Li3CuO3 in P42/mnm, -3% biaxial strain in the (001) plane; B3LYP; calculated band gap E_g: 3.06 eV; vs measured: Li3CuO3 (phase not stated): band gap 0.88 eV (298 K, n-type)
MnFe6Pt in Cmmm; PBE; total magnetic moment per atom: 2.17 μB per atom
HfTiCu2Ge2 in I4mm; RPBE; DOS within ~0.2 eV of E_F: 0.324 states/eV per atom
Pb2HfTiO6 in P4mm; r2SCAN (remark: doubtful); m_e*: 1.03 m0
ZnSe2O5 in C2/c, with the lattice vectors of CdSe2O5; PBE+D3(BJ); hole eff. mass (directional harmonic avg.): 2.841 m0
3C-SiC; PBEsol; calculated minimum vertical band gap: 4.443 eV; vs measured: smallest direct gap 6.0 eV (3C, 298 K)
ScInO3 in R-3, +1% isotropic strain within the (0001) plane; PBEsol; calculated minimum vertical band gap: 2.964 eV
In2SeS in Pmn21, +0.8% isotropic strain within the (001) plane; PBE; V/N: 28.1 Å^3/atom
Sn2S3Se in P3m1, (0001) biaxial strain, ε_∥ = -3.6%, ε_⊥ = 0; HSE06@PBE; calculated minimum vertical band gap: 1.653 eV
Sr2TiSnO6 in I4/m, +1.6% [100] uniaxial strain; r2SCAN+rVV10; V/N: 12.6 Å^3/atom
GaAlIn2N4 in Pmm2; PBE0@PBE; calculated band gap E_g: 1.94 eV
InF3 in R-3c, pressurized to 5 GPa; r2SCAN; lowest ω_opt(Γ) (< 0 if imaginary): 90.02 cm⁻¹
1T-HfS2 in P-3m1, +3% biaxial strain in the (0001) plane, other dimensions held; LDA; hole eff. mass (directional harmonic avg.): 0.707 m0; strain energy: 18.86 meV/atom; average of the two in-plane principal stresses (tension taken as positive): 4.781 GPa
Ti2S3Se in Cm; PBE+D3(BJ); density ρ: 3.989 g cm⁻³; mean nearest-neighbour (NN) spacing: 2.433 Å; unit cell dimension a: 11.84 Å; b-axis length: 3.338 Å; unit-cell edge length c: 5.784 Å; conventional-cell β: 99.29 deg
hcp Ag in P63/mmc, +3% biaxial strain in the (0001) plane; r2SCAN; V/N: 18.0 Å^3/atom; vs measured: unstrained Ag (P63/mmc): volume 17.81 Å³/atom (diffraction)
Na2HgI4 in I-4, (001) biaxial strain, ε_∥ = +2%, ε_⊥ = 0; r2SCAN; m_e*: 0.58 m0